{"compound": "orthorhombic Ti2HfCN2", "space_group": "Imm2", "system": "zirconium incorporated on the titanium sublattice (Zr_{Ti}) (site 2 of 2), 1 in 10", "method": "r²SCAN+rVV10", "electronic density of states near the Fermi level (within about 0.4 eV) [states/eV per atom]": 0.330}
{"compound": "spinel Si3N4", "system": "neutral silicon-site vacancy (V_{Si}) (4-fold site), 28-atom cell", "method": "DFT-PBE", "remark": "doubtful: the cell, or its vacuum, may be too small for this result", "computed maximum gap around the Fermi energy [eV]": 2.055, "computed HOMO-LUMO energy gap ΔEHL [eV]": 0.653, "expt.": "undoped Si3N4 (cubic spinel, Fd-3m): band gap 4.8 eV (powder, soft X-ray absorption and emission spectroscopy)"}